With EAM (force field), we obtain for Fe2PtNi5 in Cmmm, #65 a K0 of 177 GPa.
Calculations on CdIn2GeO6 in P-6m2, #187 with MACE-MPA-0 (machine-learned potential) yield a K0 of 81 GPa.
Calculations on Ni3PdGeSi3 in Pm, #6 with PET-OMat-S (machine-learned potential) yield a K0 of 149 GPa.
Calculations on In4Te2SeS in P3m1 with SevenNet-l3i5+D3(BJ) (machine-learned potential) yield a K0 of 28 GPa.
With PET-OMAD-S (machine-learned potential), we obtain for ordered Mg0.5Zn0.5GeO3 in R3, #146 a K0 of 175 GPa.
Calculations on Ni in Fm-3m with GGA-PBEsol yield a K0 of 229 GPa. Experimentally, Ni (Fm-3m) has a bulk modulus of 190.3 GPa (mean of published measurements).
Calculations on ordered Sc0.5Ga0.5N in P3m1, #156 (in the unit cell of InGaN2) with GGA-PBE yield a K0 of 119 GPa.
Calculations on Ti2GeO6 in C2, #5 with MACE-MPA-0 (machine-learned potential) yield a K0 of 19 GPa.